Crystal, Symmetry, Case, experimental value, Method, Remark, Result
Co2TiAg intermetallic, "Pmm2, orthorhombic", in the unit cell of Co2NiAg, -, DFT-PBEsol, -, "near-Fermi-level density of states (DOS, window half-width ≈ 0.2 eV) 1.094 states/eV per atom; mean Fermi speed 2.401 10⁵ m/s; spin polarization near the Fermi level -9.75 %; maximum local spin moment 0.937 μB; polarization-averaged intraband plasma energy 4.149 eV; ρ × λ (directional average) 8.519 10⁻¹⁶ Ω m²"
WNb intermetallic, "Imma, orthorhombic", -, -, DFT-PBE, -, "near-Fermi-level density of states (DOS, window half-width ≈ 0.2 eV) 0.616 states/eV per atom; mean Fermi speed 6.610 10⁵ m/s; polarization-averaged intraband plasma energy 7.128 eV; ρ × λ (directional average) 7.746 10⁻¹⁶ Ω m²"
PdFe intermetallic, "Pm-3m, cubic", in the unit cell of CoFe, "unstrained PdFe (CuAuI type, P4/mmm): ordered moment = 2.85 μB (for Fe)", DFT-PBEsol, -, "near-Fermi-level density of states (DOS, window half-width ≈ 0.2 eV) 1.328 states/eV per atom; maximum local spin moment 2.696 μB"
WAsI, "P-6m2, hexagonal", under 2 GPa, -, revPBE, -, "near-Fermi-level density of states (DOS, window half-width ≈ 0.2 eV) 0.717 states/eV per atom"
PbAl2SnO6, P4/mmm, -, -, DFT-PBE, -, "near-Fermi-level density of states (DOS, window half-width ≈ 0.2 eV) 0.223 states/eV per atom; shear modulus (VRH average) 25.39 GPa; polycrystalline Young's modulus (Hill) 72.45 GPa; c11 194.9 GPa; c12 186.7 GPa; c13 106.5 GPa"
NbW2VSi5, Cm, -, -, DFT-PBEsol, -, "near-Fermi-level density of states (DOS, window half-width ≈ 0.2 eV) 0.325 states/eV per atom"
rhenium molybdenum sulfide ReMoS6, "P4/mmm, tetragonal", under 4 GPa, -, vdW-DF-C09, doubtful, "near-Fermi-level density of states (DOS, window half-width ≈ 0.2 eV) 0.801 states/eV per atom"
awaruite (Ni3Fe), -, under 5 GPa, "Ni3Fe (Pm-3m) at ambient pressure: ordered moment = 2.97 μB (for Fe, neutron diffraction)", DFT-r2SCAN, -, "near-Fermi-level density of states (DOS, window half-width ≈ 0.2 eV) 0.589 states/eV per atom; mean Fermi speed 3.838 10⁵ m/s; spin polarization near the Fermi level -57.23 %; maximum local spin moment 3.142 μB"
C15 YIr2, Fd-3m, -0.5% biaxial strain in the (001) plane, -, vdW-DF, -, "near-Fermi-level density of states (DOS, window half-width ≈ 0.2 eV) 0.556 states/eV per atom"
Nb2W3C2N3, "P-6m2, hexagonal", "biaxial ε∥ = -2%, (0001) plane", -, RPBE, -, "near-Fermi-level density of states (DOS, window half-width ≈ 0.2 eV) 0.294 states/eV per atom"
hafnium telluride HfTe, "P-6m2, hexagonal", -, -, DFT-r2SCAN, -, "near-Fermi-level density of states (DOS, window half-width ≈ 0.2 eV) 0.130 states/eV per atom"
TaNbCN, "P4/mmm, tetragonal", "biaxial ε∥ = +1.2%, (100) plane", -, BLYP, -, "near-Fermi-level density of states (DOS, window half-width ≈ 0.2 eV) 0.445 states/eV per atom; mean Fermi speed 7.608 10⁵ m/s; total energy per atom referenced to zero strain 5.204 meV atom⁻¹; ⟨σ∥⟩ (tension positive) 6.162 GPa"
AgIn2Au, Cmmm, -, -, DFT-PBEsol, -, "near-Fermi-level density of states (DOS, window half-width ≈ 0.2 eV) 0.286 states/eV per atom; mean Fermi speed 10.42 10⁵ m/s"
Cd2Bi intermetallic, "P6/mmm, hexagonal", -, -, DFT-r2SCAN, doubtful, "near-Fermi-level density of states (DOS, window half-width ≈ 0.2 eV) 0.433 states/eV per atom"
Ge3C, P3m1, -, -, DFT-PBEsol, -, "near-Fermi-level density of states (DOS, window half-width ≈ 0.2 eV) 0.221 states/eV per atom; mean Fermi speed 4.611 10⁵ m/s; shear modulus (VRH average) 48.46 GPa; polycrystalline Young's modulus (Hill) 124.2 GPa; c11 142.1 GPa; c12 65.89 GPa"
BiVP2Br2, "P-6m2, hexagonal", -, -, DFT (LDA), -, "near-Fermi-level density of states (DOS, window half-width ≈ 0.2 eV) 0.549 states/eV per atom"
tantalum titanium silicide TaTiSi2, "R-3m, rhombohedral", "under biaxial strain of -3% in the (0001) plane, other dimensions fixed", -, DFT-r2SCAN, -, "near-Fermi-level density of states (DOS, window half-width ≈ 0.2 eV) 0.522 states/eV per atom; mean Fermi speed 4.616 10⁵ m/s"
LiYAuP2, Pmmm, -, -, PBEsol+SOC, -, "near-Fermi-level density of states (DOS, window half-width ≈ 0.2 eV) 0.431 states/eV per atom"
aluminum molybdenum nitride AlMoN2, "P-3m1, trigonal", -, -, DFT-PBEsol, -, "near-Fermi-level density of states (DOS, window half-width ≈ 0.2 eV) 0.278 states/eV per atom; mean Fermi speed 6.560 10⁵ m/s"
CoNiGeSi, P21/m, -2% biaxial strain in the (010) plane, -, revPBE, -, "near-Fermi-level density of states (DOS, window half-width ≈ 0.2 eV) 0.396 states/eV per atom; total energy per atom referenced to zero strain 3.616 meV atom⁻¹; ⟨σ∥⟩ (tension positive) -1.933 GPa"
SrNbO3, P4/mbm, -, -, DFT (LDA), -, "near-Fermi-level density of states (DOS, window half-width ≈ 0.2 eV) 0.246 states/eV per atom"
ordered W0.5Mo0.5, "Cmmm, orthorhombic", +0.8% strain applied along the [001] axis, -, AM05, -, "near-Fermi-level density of states (DOS, window half-width ≈ 0.2 eV) 0.536 states/eV per atom; mean Fermi speed 7.870 10⁵ m/s; total energy per atom referenced to zero strain 1.148 meV atom⁻¹; axial stress under uniaxial loading (tensile positive) 2.806 GPa"
tetragonal MoB, -, "biaxial ε∥ = +2%, (100) plane", -, DFT-r2SCAN, -, "near-Fermi-level density of states (DOS, window half-width ≈ 0.2 eV) 0.337 states/eV per atom; total energy per atom referenced to zero strain 16.00 meV atom⁻¹; ⟨σ∥⟩ (tension positive) 12.11 GPa"
Ge2SiC, "P-4m2, tetragonal", "under biaxial strain of +2% in the (100) plane, other dimensions fixed", -, LAK, -, "near-Fermi-level density of states (DOS, window half-width ≈ 0.2 eV) 0.024 states/eV per atom; total energy per atom referenced to zero strain 11.25 meV atom⁻¹; ⟨σ∥⟩ (tension positive) 4.885 GPa"
rutile-type CrO2, -, "input structure in space group 58, Pnnm", -, DFT-PBEsol, -, "near-Fermi-level density of states (DOS, window half-width ≈ 0.2 eV) 0.256 states/eV per atom; spin polarization near the Fermi level 100 %; maximum local spin moment 1.717 μB; total energy with respect to the rutile-type structure 0.000 meV atom⁻¹"
gallium antimonide GaSb, "P4/mmm, tetragonal", under 3 GPa, -, revPBE+SOC, -, "near-Fermi-level density of states (DOS, window half-width ≈ 0.2 eV) 0.450 states/eV per atom"
Hf2TiGeSi4, "Pm, monoclinic", -, -, DFT-r2SCAN, -, "near-Fermi-level density of states (DOS, window half-width ≈ 0.2 eV) 0.413 states/eV per atom"
AuGa3 intermetallic, "Amm2, orthorhombic", +4.5% [010]/[100] shear strain, -, DFT-PBEsol, -, "near-Fermi-level density of states (DOS, window half-width ≈ 0.2 eV) 0.365 states/eV per atom; mean Fermi speed 10.26 10⁵ m/s; total energy per atom referenced to zero strain 2.431 meV atom⁻¹; shear stress 1.004 GPa"
thorium bismuth nitride Th2BiN2, "I4/mmm, tetragonal", -, -, optB86b-vdW, -, "near-Fermi-level density of states (DOS, window half-width ≈ 0.2 eV) 0.175 states/eV per atom"
GeSi3C3Sn, "R3m, rhombohedral", "+1% [1-100] uniaxial strain, lateral dimensions fixed", -, GFN1-xTB (tight binding), -, "near-Fermi-level density of states (DOS, window half-width ≈ 0.2 eV) 0.111 states/eV per atom"
HfMo2CN2, "P3m1, trigonal", -, -, LAK, -, "near-Fermi-level density of states (DOS, window half-width ≈ 0.2 eV) 0.499 states/eV per atom"
niobium phosphide NbP, "P-6m2, hexagonal", under 2.5 GPa, -, DFT-PBE, -, "near-Fermi-level density of states (DOS, window half-width ≈ 0.2 eV) 0.257 states/eV per atom; mean Fermi speed 3.123 10⁵ m/s"